Calculated properties

Within PBE0, RbAu in Pm-3m (-4.5% biaxial strain in the (001) plane) is found to have a calculated Eg of 0.00 eV.
yttrium aluminum oxide (YAlO3) in Imma, orthorhombic was studied in SevenNet-0 (machine-learned potential), where its Voigt–Reuss–Hill shear modulus equals 86.59 GPa, its E_VRH equals 224.2 GPa, its polycrystalline Poisson's ratio ν (Hill average) equals 0.295, its polycrystalline longitudinal sound velocity equals 7.553 km/s, its transverse sound velocity vt of the polycrystalline aggregate equals 4.075 km/s and its Debye temperature from elastic constants equals 619.7 K. When YAlO3 (Pnma) is measured, the longitudinal speed of sound is 8.127 km/s (isotropic value from measured K). When YAlO3 (perovskite structure, Pnma) is measured, the transverse speed of sound is 4.57 km/s (polycrystal).
Ca2H3O6P in P-62m, hexagonal was studied in r²SCAN, where its conduction-band effective mass equals 0.59 m₀.
Nb4SbAsBi2 in Pc was studied in rSCAN (remark: doubtful: it includes the strain energy of another functional's geometry), where its ΔHf equals -0.08 eV atom⁻¹.
GeN8Si4Sn in Pm, monoclinic was studied in PBE, where its atomic volume equals 11.9 Å³ per atom.
O9TeW2 in Cmmm, orthorhombic (-1.2% uniaxial strain along [100]) was studied in PBE, where its maximum distance from Te to its first-shell neighbors equals 1.926 Å and its mean ε_trans equals 0.167 %.
indium gallium aluminum antimonide (InGa2AlSb4) in Pmm2, orthorhombic (-1.6% biaxial strain in the (001) plane) was studied in PBEsol, where its total energy per atom referenced to zero strain equals 3.886 meV atom⁻¹ and its mean in-plane stress σ∥ (positive = tensile) equals -1.283 GPa.
Within PBEsol, scandium aluminum nitride (Sc2AlN3) in P-3m1, trigonal is found to have an atomic volume of 10.2 Å³ per atom.